Q: What does SevenNet-l3i5 (machine-learned potential) give for ordered PtSi0.25Ge0.75 [Pmm2] (same cell size and shape as Sn4SiGe3)?
A: The lowest optical phonon at the zone centre (negative if imaginary) is 24.32 cm⁻¹.

Task: estimate the r²SCAN result for fergusonite NbYO4.
Answer: volume 12 Å³/atom
In experiments on it, the volume is 12.22 Å³/atom (diffraction).

Task: estimate the r²SCAN result for AlGa2ScSb4 [C2/m] (remark: without LO-TO splitting).
Answer: highest zone-center phonon frequency 224 cm-1

Task: estimate the GGA-PBEsol result for TaHfAlO6 [P42nm].
Answer: volume 11 Å³/atom

Task: estimate the r²SCAN result for VTaB4 [Immm].
Answer: phonon-limited resistivity at 300 K 15 μΩ cm

Task: estimate the HSE03+SOC result for Al3AuSc2 [R-3m].
Answer: computed band gap 0.0 eV

Q: What does GAM give for AlAg4 [Cmmm]?
A: The formation energy is 0.2 eV/atom.

Q: What does EAM (force field) give for CoPtCu10 [C2/m]?
A: The volume is 12 Å³/atom.